Computed values

orthorhombic NbWO4 (Cmmm, No. 65) was studied in GGA-PBEsol, where its volume per atom equals 11.3 Å³ per atom. Within GGA-PBE, hexagonal lutetium orthoaluminate (P63/mmc, No. 194) is found to have a reciprocal of the direction-averaged inverse hole effective mass of 1.180 mₑ. Within HSE, alpha-beryllium monoxide (+2.25% shear deformation between [0001] and [11-20]) is found to have a calculated bandgap of 9.47 eV. Measurements on unstrained BeO (wurtzite, P63mc) find a band gap of 10.6 eV. rhombohedral InFeO3 (R32, No. 155) was studied in r²SCAN, where its volume per atom equals 11.4 Å³ per atom. In experiments on InFeO3 (P63/mmc), the volume is 11.67 Å³/atom (296 K, diffraction). rhombohedral PbSnSi6 (R3m, No. 160) was studied in PBE0, where its calculated lowest direct bandgap equals 0.602 eV. Within GGA-PBEsol, GaCl2 (Pnna) (+3% biaxial strain in the (001) plane) (remark: doubtful) is found to have a reciprocal of the direction-averaged inverse hole effective mass of 1.762 mₑ. Within vdW-DF-C09, orthorhombic AlYSi (Cmcm, No. 63) (remark: doubtful: it includes the strain energy of another functional's geometry) is found to have a formation energy from the elements of -0.71 eV atom⁻¹. Within GGA-PBE, SmSI-type hafnium chloronitride is found to have a calculated lowest direct bandgap of 2.635 eV. When HfNCl (R-3m) is measured, the smallest direct gap is 4.0 eV (powder, optical spectroscopy). α-MoSi2 (I4/mmm) (+1.5% biaxial strain in the (110) plane) was studied in MACE-MPA-0 (machine-learned potential) (remark: without LO-TO splitting), where its ω_max(Γ) equals 375 cm⁻¹. Measurements on unstrained MoSi2 (I4/mmm) find a highest zone-centre phonon of 440 cm⁻¹ (Raman scattering). Within GFN1-xTB (tight binding), MoSeS (P-3m1) (+2.4% biaxial strain in the (0001) plane) (remark: doubtful: it relaxed to a cell whose proportions differ from the given one's by over 8%) is found to have a strain energy per atom of 11.16 meV atom⁻¹ and an avg. in-plane stress (+ = tension) of 3.744 GPa. cubic PdTiSi (F-43m, No. 216) was studied in GGA-PBEsol, where its VRH Poisson's ratio equals 0.326, its longitudinal wave velocity of the polycrystalline aggregate equals 6.276 km s⁻¹, its shear sound speed (polycrystalline) equals 3.191 km s⁻¹ and its Debye temperature ΘD from the average sound velocity equals 419.5 K. Y2TaNbO8 (C2) (-1.2% biaxial strain in the (010) plane) was studied in GGA-PBE, where its calculated bandgap equals 3.62 eV. Within CHGNet 0.3.0 (machine-learned potential), tetragonal lanthanum orthoniobate (P-4m2, No. 115) is found to have a volume per atom of 12.8 Å³ per atom. Experiment gives LaNbO4 (C2/c) a volume of 13.95 Å³/atom (diffraction). rock-salt CaSe (Fm-3m) was studied in GGA-PBEsol, where its reciprocal of the direction-averaged inverse hole effective mass equals 0.374 mₑ. Within GGA-PBE, orthorhombic HgCuLiI4 (P222, No. 16) (remark: doubtful) is found to have an average electron effective mass of 0.28 mₑ. hexagonal Mn2ZrSr3O9 (P63/mmc, No. 194) was studied in PBE+U, where its largest single-site spin moment (m_max) equals 2.990 μB. Within PET-OMat-S (machine-learned potential), gamma′-Co3Nb (at 7.5 gigapascals) is found to have a volume per atom of 11.7 Å³ per atom. Within HSE, NaCl-type copper monoxide is found to have a calculated bandgap of 0.00 eV. rhombohedral Rb5Cs3O4 (R3m, No. 160) was studied in HSE06+D3(BJ), where its calculated bandgap equals 1.53 eV. Within PET-OMat-S (machine-learned potential), orthorhombic Ni5Pd4Fe2Mn (Pmmm, No. 47) is found to have a formation energy from the elements of -0.10 eV atom⁻¹. Within rigid-ion Morse (force field), SrZrO3 (Pnma) (+1.5% uniaxial strain along [010], other dimensions held) is found to have a strain energy per atom of 2.945 meV atom⁻¹ and a σ_uniaxial (tensile > 0) of 4.397 GPa. hexagonal molybdenum mononitride (P63mc, No. 186) (at 8 gigapascals) was studied in r2SCAN+SOC, where its DOS within ~0.2 eV of EF equals 0.661 states/eV per atom and its Fermi velocity averaged over the Fermi surface equals 3.892 10⁵ m/s. tetragonal MoRe3O12 (P4/mmm, No. 123) was studied in TPSS, where its DOS within ~0.4 eV of EF equals 0.191 states/eV per atom. Within PET-OMAD-S (machine-learned potential), monoclinic ZrAl4MgN6 (Cm, No. 8) is found to have a bulk elastic modulus of 170 GPa.